DFT results

DFT-r2SCAN predicts that Y2V2O7 [Fd-3m] (+0.75% biaxial strain in the (111) plane) has a near-Fermi-level density of states (DOS, window half-width ≈ 0.4 eV) of 0.293 states/eV per atom, a degree of spin polarisation around E_F of 99.87 %, a highest spin magnetic moment among all atomic sites of 1.093 μB, a ΔE vs. the undeformed cell of -15.92 meV/atom and an average in-plane stress (tensile positive) of 3.066 GPa.

PET-MAD-S 1.6 (machine-learned potential) gives MoN [Pnma] (-1.6% uniaxial strain along [001]) a volume of 10.0 A^3/atom. As measured, unstrained MoN (P63mc) has a volume of 10.01 Å³/atom (diffraction).

r2SCAN+rVV10 predicts that pyrite-type platinum pernitride ((111) in-plane biaxial strain of -0.5%) has a conduction-band effective mass of 0.59 m_0.

DFT-r2SCAN gives Cu3SbS4 [P-43m, #215] (ordered P-42m structure) (remark: doubtful: a label or description may not fit the structure that was computed) a mass per unit volume of 4.718 g cm⁻³ and a mean NN distance of 2.308 Å. In the lab, Cu3SbS4 (famatinite, I-42m) shows a density of 4.66 g/cm³.